Q: What does DFT-PBEsol give for the (10-11) surface of C (carbon) in R-3, no. 148 (10.3 Å thick hydrogen-passivated film)?
A: The calculated smallest direct gap is 4.178 eV.
As measured, bulk C (diamond, Fd-3m) has a smallest direct gap of 7.4 eV (298 K).

Task: estimate the DFT-PBE result for a nanosheet of InSe (indium monoselenide) in R3m, no. 160 (layer count 2).
Answer: calculated smallest direct gap 1.161 eV
Experimentally, bulk InSe (rhombohedral, R3m) has a smallest direct gap of 1.35 eV.

Q: What does DFT-PBE give for the (100) surface of Ga2Al3As5 in I-4m2 (4.1 Å film)?
A: The calculated smallest direct gap is 1.758 eV.

Task: estimate the DFT-PBE result for the ordered Sc0.8In0.2N (010) surface in Immm, no. 71 (9.1 Å thick layer).
Answer: calculated smallest direct gap 0.789 eV

Task: estimate the DFT-r2SCAN result for a sheet of BiSb3Te6 in Cm (3 layers).
Answer: calculated smallest direct gap 0.419 eV
Measurements on bulk BiSb3Te6 (alloy, R-3m) find a band gap of 0.17 eV (FTIR absorption edge).

Q: What does r2SCAN+D4 give for the AlGaAsP (010) surface in Cm, no. 8 (5.9 Å thick layer)?
A: The calculated smallest direct gap is 0.707 eV.

Task: estimate the HSE06@PBE result for t-tellurium.
Answer: calculated smallest direct gap 0.583 eV
As measured, Te (P3121) has a band gap of 0.34 eV (crystalline Te).

Task: estimate the r2SCAN+rVV10 result for a sheet of SiH in P-3m1 (4 layers).
Answer: calculated smallest direct gap 2.417 eV